DFT results

We ran HSE06@PBE on AlGeHSr (P3m1, No. 156) (biaxial ε∥ = +2%, (0001) plane) and found that its calculated band gap is 0.97 eV.
We ran hybrid DFT (HSE06) on cubic ILi and found that its calculated band gap is 5.24 eV. As measured, it has a band gap of 6.1 eV (rock salt, mostly low-temperature values).
When vacancy-ordered double perovskite Cs2I6Te (biaxial ε∥ = +1.6%, (001) plane) is calculated with HSE06@PBE, the calculated band gap is 1.73 eV. Experimentally, unstrained Cs2I6Te (Fm-3m) has a band gap of 1.5 eV (powder, 300 K, UV-vis absorption).
When cristobalite-like BO4P (biaxial ε∥ = +1%, (110) plane) is calculated with PBEsol+D3, the calculated band gap is 7.51 eV.
We ran HSE06@PBE on wurtzite GaN (P6_3mc, No. 186) (biaxial ε∥ = +1.6%, (11-20) plane) and found that its calculated band gap is 2.89 eV. In the lab, unstrained GaN (wurtzite, P63mc) shows a band gap of 3.42 eV (300 K).
When c-BN (under 20 GPa pressure) is calculated with HSE06@PBE, the calculated band gap is 5.90 eV. Experiment gives BN (zinc blende, F-43m) at ambient pressure a band gap of 6.1 eV (indirect).
We ran rSCAN on YPtSb (F-43m) (at 1 GPa) and found that its calculated band gap is 0.52 eV. Experimentally, YPtSb (F-43m) at ambient pressure has a band gap of 0.16 eV (high-temperature resistivity).
We ran DFT (PBE) on wurtzite ZnS (P63mc) and found that its calculated band gap is 2.02 eV. Experiment gives it a band gap of 3.91 eV (2H, 2 K, gap at Gamma).
When beta-WB (Cmcm) is calculated with RPBE, the calculated band gap is 0.00 eV. Experiment gives it a band gap of 0 eV (a metal, no gap).
We ran GW (G0W0@PBE) on rock-salt BaSe (Fm-3m, No. 225) ([111] axis strained by -3%, remaining dimensions unchanged) and found that its calculated band gap is 2.93 eV. Experiment gives unstrained BaSe (Fm-3m) a band gap of 3.7 eV.
We ran hybrid DFT (HSE06) on matlockite-type FISr (at the lattice parameters of BaFI) and found that its calculated band gap is 5.18 eV.
When Al2C2Nb3W (P3m1, No. 156) is calculated with DFT (PBEsol), the calculated band gap is 0.00 eV.
We ran HSE03 on anatase TiO2 (I41/amd) and found that its calculated band gap is 3.37 eV. As measured, TiO2 (I41/amd) has a band gap of 3.2 eV (anatase, bulk).
When B8Hf3Ti (P6/mmm, No. 191) is calculated with MS2, the calculated band gap is 0.00 eV.
We ran LAK on alpha-MgH2 (P42/mnm) (at 2.5 GPa) and found that its calculated band gap is 4.73 eV.
When MgO2Zn (R-3m, No. 166) (biaxial ε∥ = +3%, (0001) plane) is calculated with PW91, the calculated band gap is 2.43 eV. As measured, Mg0.5Zn0.5O (alloy) has a band gap of 4.5 eV (film, metastable solid solution).